First-principles data

[DFT-PBEsol] ZnGa2S4 (space group I-42m), (101) surface, 18.6 Å film: average nearest-neighbor distance ⟨d_NN⟩ = 2.258 Å, distance between the top and bottom atomic planes of the slab = 17.70 Å, smallest interatomic separation = 2.144 Å
[DFT-PBEsol] (10-10) trigonal PdNi surface (space group P-3m1, No. 164), slab thickness = 9.2 Å: average nearest-neighbor distance ⟨d_NN⟩ = 2.457 Å, distance between the top and bottom atomic planes of the slab = 7.711 Å, smallest interatomic separation = 2.370 Å
[MACE-MPA-0 (machine-learned potential)] (100) orthorhombic SrZrAg2Ga2 surface (space group Imm2, No. 44), slab thickness = 4.3 Å: γ_surf = 0.77 J/m^2
[DFT-r2SCAN] hexagonal BaFe2Al9 (space group P6/mmm, No. 191), neutral iron vacancy defect, 24-site supercell: density of states N(E) averaged over approximately E_F ± 0.4 eV = 0.403 states/eV per atom
[DFT-PBE] hexagonal Ru3Rh (space group P-6m2, No. 187), gold substitutional on ruthenium (next to 12 Ru), -0.5% equibiaxial strain parallel to (0001), Au doping level 8.33%: length of lattice vector a = 2.709 Å, c-axis lattice parameter = 8.735 Å, mean dopant-site bond length (CN = 12) = 2.711 Å, per-atom volume change ΔV/V_0 = 0.929 %
[DFT-PBEsol] hexagonal SrAlGe (space group P-6m2, No. 187): average volume per atom = 24.7 Å³ per atom
[DFT-PBE] (100) alpha-cristobalite GeO2 surface (space group P41212, No. 92), slab thickness = 10.0 Å: ionization energy = 8.14 eV
[PET-OMat-S (machine-learned potential)] tetragonal Li2BaGa2 (space group I4/mmm, No. 139): average volume per atom = 24.4 Å³ per atom
[DFT-PBE] trigonal ordered ZnS0.5Se0.5 (space group P3m1, No. 156), chlorine substitutional on selenium (site 3 of 3), 11.1% Cl substitution: length of lattice vector a = 3.967 Å, c-axis lattice parameter = 19.57 Å, mean dopant-site bond length (CN = 4) = 2.640 Å, per-atom volume change ΔV/V_0 = 1.619 %
[DFT-PBE] monoclinic ordered AlP0.4As0.6 (space group Cm, No. 8), neutral phosphorus vacancy defect (site 1 of 2), 30-site supercell (remark: doubtful): total spin magnetic moment of the cell = 0.333 μB, max. atomic spin moment m_s = 0.028 μB
[DFT-r2SCAN] Zr2CN (space group Pm): density of states N(E) averaged over approximately E_F ± 0.4 eV = 0.331 states/eV per atom
[MACE-MPA-0 (machine-learned potential)] cubic IrSn2 (space group Fm-3m, No. 225): average volume per atom = 21.8 Å³ per atom [measured: volume 21.22 Å³/atom (diffraction)]